GeSc2Se4 (R3m) | optB88-vdW | volume: 25 Å³ per atom
GeSi10C (P3m1, trigonal), -0.75% (11-20) biaxial strain | PBEsol | volume: 18 Å³ per atom
Cs3La3TeS5 (Cm) | r²SCAN | volume: 35 Å³ per atom
Ge3Si2C (I-4m2) | PET-OMAD-S (machine-learned potential) | volume: 18 Å³ per atom
ordered MgBr0.5I1.5 (Pm, monoclinic), +3% [010] uniaxial strain | HSE06+D3 | volume: 34 Å³ per atom
NbP2 (C2/m), +3.6% uniaxial strain along [010] | AM05 | volume: 16 Å³ per atom
D019 Fe3Sn (P63/mmc), +1% uniaxial strain along [1-100] | OFR2 | volume: 13 Å³ per atom [measured: unstrained Fe3Sn (P63/mmc): volume = 13.98 Å³/atom (diffraction)]
AgIrS2 (R-3m, rhombohedral) | r²SCAN | volume: 17 Å³ per atom